half-Heusler RhTiSb in F-43m by vdW-DF -> heat of formation -0.72 eV/atom
Mg2PbH6 in P4/mmm by AM05+SOC (remark: without LO-TO splitting) -> highest optical phonon frequency at Γ 1694 cm^-1
YbHgSn in P63mc, -2% biaxial strain in the (0001) plane by MACE-MPA-0 (machine-learned potential) -> E_strain 9.181 meV atom⁻¹, average of the two in-plane principal stresses (tension taken as positive) -2.909 GPa
GaAl2As2Bi in Cm by GW (G0W0@HSE06) -> calculated band gap 1.19 eV
PtMo2Ta in Ama2 by r2SCAN -> B0 263 GPa
ZnPb2SeS2 in C2/c, keeping the Pb2SnSeS2 lattice by r2SCAN (remark: without LO-TO splitting) -> highest optical phonon frequency at Γ 235 cm^-1
ZnCuAuHf in F-43m by PBEsol -> atomic volume 15.8 A^3/atom
Cs2P2S5O in Imm2 by PBEsol (remark: doubtful) -> CBM effective mass 0.73 m_0
Zr2NbB6 in P6/mmm by PBEsol -> density of states within about 0.2 eV of the Fermi energy 0.209 states/eV per atom, shear modulus (VRH average) 227.9 GPa, modulus of elasticity (Hill average) 532.0 GPa, elastic stiffness c11 585.3 GPa, elastic stiffness c12 78.89 GPa, elastic stiffness c13 160.0 GPa
CaRhCoP2 in I-4m2 by MACE-MPA-0 (machine-learned potential) -> atomic volume 14.9 A^3/atom
Cd3BeTe4 in P-43m by LDA (remark: doubtful) -> ⟨ε∞⟩ 8.981, zero-frequency electronic refractive index (directional average) 2.997
RhMn2B2 in Cmmm, +4.5% shear deformation between [010] and [001] by PBEsol -> density of states within about 0.2 eV of the Fermi energy 0.774 states/eV per atom, spin polarization ratio near the Fermi energy 22.14 %, max. atomic spin moment ms 1.705 μ_B, E_strain 9.362 meV atom⁻¹, shearing stress 7.171 GPa
TiSi4C5 in I-4 by HLE17 -> calculated band gap 2.48 eV
Ga2N in P63mc by HSE06 -> atomic volume 12.4 A^3/atom
chalcopyrite zinc germanium arsenide, biaxially strained by +3.6% in the (001) plane, cell otherwise fixed by LAK -> calculated direct gap Eg,dir 0.441 eV; vs measured: unstrained ZnGeAs2 (I-42d): band gap 1.15 eV
LiGaTe2 (lithium gallium telluride) in P-4m2 by rSCAN (remark: doubtful) -> CBM effective mass 0.15 m_0